Compound	Space group	Theory	Remark	Cell volume per atom [Å^3/atom]	experiment
CaIn2Te2S2	C2, #5	HSE06 hybrid DFT	-	31.6	-
LaNi2Ga	R-3m, #166	DFT (PBEsol)	-	17.7	-
RbMnVBr6	P312, #149	PET-OMat-S (machine-learned potential)	-	34.9	-
BaMg2Ag2Ga2	R-3m, #166	r2SCAN meta-GGA	-	23.3	-
Y4BiS3	Cmmm	SevenNet-0 (machine-learned potential)	-	23.7	-
LuCuO3	Pnma	MACE-MPA-0 (machine-learned potential)	-	11.1	-
La2Pd6Zn	P-3m1	PET-OMAD-S (machine-learned potential)	-	18.6	-
PbZnSeTe	P3m1, #156	PET-OMat-S+D3(BJ) (machine-learned potential)	-	30.9	-
Ba5SrS5O	Cm, #8	HSE06 hybrid DFT	-	30.4	-
InGa5TeSe5	Cm, #8	r2SCAN+D3(BJ)	-	26.4	-
stannite Ag2CdGeSe4	I-42m, #121	PET-OMAD-S (machine-learned potential)	-	25.7	-
TiIrCo4	F-43m	r2SCAN meta-GGA	doubtful	12.1	-
GaBAl3N5	Cm	PET-OMat-S (machine-learned potential)	-	9.9	-
Co3NiAl3	R3m, #160	MEAM (force field)	doubtful: it relaxed to a cell whose proportions differ from the given one's by over 8%	13.0	-
Pd2Ni2GeTi	P4mm	MACE-MPA-0 (machine-learned potential)	-	14.2	-
TaMnPt6	P4/mmm	DFT (PBEsol)	-	15.0	-
Ti2Ge	P-62m, #189	CHGNet 0.3.0 (machine-learned potential)	-	16.4	-
Ga3N2P	P3m1, #156	DFT (PBEsol)	-	14.0	-
ZrWMoN2	Cc, #9	r2SCAN meta-GGA	-	12.2	-
Pt2PdNi4	R3m, #160	DFT (PBEsol)	-	12.6	-
ScCo	Pm-3m, #221	r2SCAN meta-GGA	-	15.5	volume = 15.55 Å³/atom (diffraction)
CoNiAu2Sn8	I4/mmm, #139	DFT-LDA	-	21.5	-
cesium hydrogen difluoride	C2/m, #12	DFT (PBEsol)	-	22.9	-
Nb12TaMo3	Amm2	r2SCAN meta-GGA	-	17.5	-